Simulation summary

Measurements on Ir (Fm-3m) find a volume of 14.15 Å³/atom (diffraction). Calculations on Ir (P63/mmc, no. 194) with r2SCAN meta-GGA yield a V/N of 14 A^3/atom.
Calculations on GaFe3N4 (P-43m, no. 215) with r2SCAN meta-GGA yield a V/N of 10 A^3/atom.
Calculations on CaRhSb2 (P4/nmm, no. 129) with r2SCAN meta-GGA yield a V/N of 24 A^3/atom.
With r2SCAN+rVV10, we obtain for HfPtGe (Pnma) a V/N of 17 A^3/atom.
Calculations on Sr3CaAl4O10 (P1, no. 1) with rigid-ion Morse (force field) yield a V/N of 12 A^3/atom.
Calculations on Au8CdInSb6 (Immm, no. 71) with PET-OMat-S (machine-learned potential) yield a V/N of 24 A^3/atom.
Calculations on ZrNbNi2Ge4 (P4mm, no. 99) with DFT (PBEsol) yield a V/N of 15 A^3/atom.
With PET-OMAD-S (machine-learned potential), we obtain for Hf3TiIn2Al2 (I4mm, no. 107) a V/N of 19 A^3/atom.
With r2SCAN meta-GGA, we obtain for Sr3TiSnO7 (I4mm, no. 107) a V/N of 14 A^3/atom.
With SevenNet-l3i5 (machine-learned potential), we obtain for ZrTi7O4 (P3m1, no. 156) a V/N of 13 A^3/atom.
With r2SCAN meta-GGA, we obtain for Pb6Sn2Te3S5 (Cm, no. 8) a V/N of 30 A^3/atom.
Calculations on LaPt (Cmcm) with PET-OMat-S (machine-learned potential) yield a V/N of 26 A^3/atom.
With HSE06 hybrid DFT, we obtain for Ge4Si9C (Cm, no. 8) a V/N of 19 A^3/atom.
Calculations on InAlGaBP4 (Pm) with r2SCAN meta-GGA yield a V/N of 19 A^3/atom.
With DFT-LDA, we obtain for half-Heusler TiNiGe (F-43m) a V/N of 14 A^3/atom.
With r2SCAN meta-GGA, we obtain for La8As3NS3 (R-3m, no. 166) a V/N of 28 A^3/atom.